DFT results

PBE predicts that GaAlSb2 (space group P-4m2) has a V/N of 30.0 Å^3/atom.

PET-OMAD-S (machine-learned potential) predicts that K2NaGaP2 (space group Ibam) (+1.5% uniaxial strain along [010]) has a V/N of 25.2 Å^3/atom. Measurements on unstrained K2NaGaP2 (Ibam) find a volume of 25.56 Å³/atom (diffraction).

PBE predicts that ordered Ta$_{0.5}$Nb$_{0.5}$O$_{2}$ (space group No. 65) has a V/N of 12.0 Å^3/atom.

PBEsol+D3 predicts that NaClF$_{2}$ (space group No. 166) has a V/N of 15.2 Å^3/atom.

LDA predicts that potassium hexafluorogermanate (space group No. 164) (+1.5% [0001] uniaxial strain) has a V/N of 12.9 Å^3/atom. In experiments on unstrained K2GeF6 (P-3m1), the volume is 14.13 Å³/atom (diffraction).

MACE-MPA-0 (machine-learned potential) predicts that GaGeSbSe$_{4}$ (space group No. 119) has a V/N of 24.5 Å^3/atom.

MACE-MPA-0 (machine-learned potential) predicts that FeKCl$_{3}$ (space group No. 62) (ε$_{biax}$ = +0.75% in the (010) plane) has a V/N of 25.4 Å^3/atom. Experiment gives unstrained FeKCl3 (Pnma) a volume of 23.71 Å³/atom (diffraction).

PET-OMat-S (machine-learned potential) gives Ge3SiO8 (space group C2) (+1% uniaxial strain along [100]) a V/N of 15.6 Å^3/atom.

SevenNet-l3i5 (machine-learned potential) gives RuVSi (space group No. 216) a V/N of 15.3 Å^3/atom.

PBE predicts that W3GeSi5 (space group Imm2) (+1.6% biaxial strain in the (001) plane) has a V/N of 14.3 Å^3/atom.

r2SCAN predicts that ordered Cd$_{0.5}$Hg$_{0.5}$Se (space group No. 115) has a V/N of 29.3 Å^3/atom.

SevenNet-0 (machine-learned potential) predicts that hcp copper has a V/N of 11.8 Å^3/atom. When Cu (Fm-3m) is measured, the volume is 11.49 Å³/atom (180 K, diffraction).

PET-OMat-S+D3(BJ) (machine-learned potential) predicts that ordered Sn$_{0.25}$Si$_{0.75}$C (space group No. 156) has a V/N of 11.6 Å^3/atom.

PET-OMat-S (machine-learned potential) gives FeNi (space group No. 12) (ε$_{biax}$ = -0.75% in the (100) plane) a V/N of 11.1 Å^3/atom. As measured, unstrained FeNi (P4/mmm) has a volume of 11.49 Å³/atom (diffraction).

MACE-MPA-0 (machine-learned potential) predicts that lithium copper vanadate (space group No. 74) (ε$_{biax}$ = -3% in the (010) plane) has a V/N of 10.3 Å^3/atom. As measured, unstrained LiCuVO4 (Imma) has a volume of 10.29 Å³/atom (diffraction).

PBEsol gives Ti$_{2}$ZrBa$_{3}$O$_{9}$ (space group No. 35) (under 7.5 GPa pressure) a V/N of 12.9 Å^3/atom.

PBE predicts that CoCuLi$_{4}$O$_{4}$ (space group No. 10) (ε$_{biax}$ = +0.5% in the (001) plane) has a V/N of 9.6 Å^3/atom.

PET-MAD-S 1.6 (machine-learned potential) gives Sn$_{2}$AuSb$_{2}$ (space group No. 164) (under 2 GPa pressure) a V/N of 24.7 Å^3/atom.

PBEsol gives YAlGa2N4 (space group I-4) (-0.8% uniaxial strain along [001]) a V/N of 12.5 Å^3/atom.

PBEsol gives WReO6 (space group P4/mmm) a V/N of 13.6 Å^3/atom.

PBE+D3(BJ) predicts that NbMoS4 (space group P-6m2) has a V/N of 18.0 Å^3/atom.

PBEsol gives SiSn (space group P63mc) (+2% uniaxial strain along [1-100]) a V/N of 27.2 Å^3/atom.

PBE predicts that AlGa$_{2}$As$_{3}$ (space group No. 44) (ε$_{biax}$ = +1.5% in the (001) plane) has a V/N of 24.3 Å^3/atom.

PET-OMat-S (machine-learned potential) gives CrNb$_{4}$N$_{5}$ (space group No. 139) (remark: not the ground state) a V/N of 10.7 Å^3/atom.

PBE gives Na$_{6}$O$_{2}$BrI (space group No. 123) (ε$_{biax}$ = -0.5% in the (100) plane) a V/N of 20.3 Å^3/atom.

PET-MAD-S 1.6 (machine-learned potential) gives Cd4S3Te (space group P3m1) (-1.2% biaxial strain in the (0001) plane) a V/N of 27.2 Å^3/atom.

MACE-MPA-0 (machine-learned potential) predicts that NbVC$_{2}$ (space group No. 187) (remark: doubtful: it relaxed to a cell whose proportions differ from the given one's by over 8%) has a V/N of 10.2 Å^3/atom.

CHGNet 0.3.0 (machine-learned potential) predicts that titanium dioxide (space group No. 180) has a V/N of 20.2 Å^3/atom. In the lab, TiO2 (P42/mnm) shows a volume of 10.39 Å³/atom (diffraction).

PBE predicts that ordered AlAs$_{0.6}$Sb$_{0.4}$ (space group No. 5) has a V/N of 26.0 Å^3/atom.

AM05 gives VTiHfN$_{3}$ (space group No. 156) a V/N of 9.8 Å^3/atom.

rigid-ion Morse (force field) predicts that ordered Mg$_{0.4}$Zn$_{0.6}$O (space group No. 44) (ε$_{biax}$ = -1% in the (001) plane) has a V/N of 11.8 Å^3/atom.

PBE predicts that layered hexagonal aluminum nitride has a V/N of 10.0 Å^3/atom. When AlN (P63mc) is measured, the volume is 10.43 Å³/atom (diffraction).